{"formula": "Ta5P6", "sg": "No. 193", "case": "uniaxial [11-20] strain of +1%", "xc": "DFT-PBE", "computed E_gap [eV]": 0.0}
{"formula": "BaPbZr2O6", "sg": "No. 123", "xc": "DFT-HSE06", "computed E_gap [eV]": 4.6}
{"formula": "TlCl", "sg": "No. 225", "measured": "TlCl (Pm-3m): band gap = 3.2 eV (single crystal, luminescence excitation spectra)", "xc": "GW (G₀W₀@PBE)", "computed E_gap [eV]": 3.9}
{"formula": "SbI3", "case": "sheet", "xc": "DFT-PBEsol", "computed E_gap [eV]": 2.2}
{"formula": "TaSbBr", "sg": "No. 156", "case": "lattice fixed to that of TaSbI", "xc": "rev-vdW-DF2", "computed E_gap [eV]": 0.0}
{"formula": "HfTaC2", "sg": "No. 12", "case": "ordered, space group C2/m", "xc": "DFT-PBE", "computed E_gap [eV]": 0.0}
{"formula": "HgZnCl4", "case": "atomically thin sheet, uniaxial strain of +1.5% in the sheet plane, transverse to the shortest primitive vector", "xc": "DFT-PBE", "computed E_gap [eV]": 2.5}
{"formula": "W3MoS8", "case": "atomically thin sheet, uniaxial strain of -1% in the sheet plane, transverse to the shortest primitive vector", "xc": "DFT-PBEsol", "computed E_gap [eV]": 1.9}
{"formula": "PbSn3S4", "sg": "No. 166", "case": "under 3 GPa pressure", "xc": "DFT-HSE06", "remark": "doubtful: the step to a band edge, which was taken from another method's bands, may not hold here", "computed E_gap [eV]": 0.0}
{"formula": "ZnSe", "case": "-0.5% (001) biaxial strain", "measured": "unstrained ZnSe (F-43m): band gap = 2.82 eV", "xc": "DFT-PBE", "computed E_gap [eV]": 1.2}
{"formula": "Cr3Te2Se", "sg": "P-6m2", "case": "on the lattice of V3Te2Se", "xc": "DFT-PBE", "computed E_gap [eV]": 0.0}
{"formula": "GaAlCO", "sg": "No. 156", "xc": "PBE+D3(BJ)", "computed E_gap [eV]": 0.0}
{"formula": "BiAsSeTe2", "case": "sheet, on the lattice of BiInSeTe2", "xc": "HSE03", "computed E_gap [eV]": 0.7}
{"formula": "SnZrO3", "sg": "No. 160", "case": "+1% (0001) biaxial strain", "xc": "DFT-r2SCAN", "computed E_gap [eV]": 3.2}
{"formula": "W3MoSe8", "sg": "No. 25", "xc": "DFT-HSE06", "computed E_gap [eV]": 1.4}
{"formula": "Fe3Ni2", "sg": "No. 123", "case": "+2% (001) biaxial strain", "xc": "DFT-PBE", "computed E_gap [eV]": 0.0}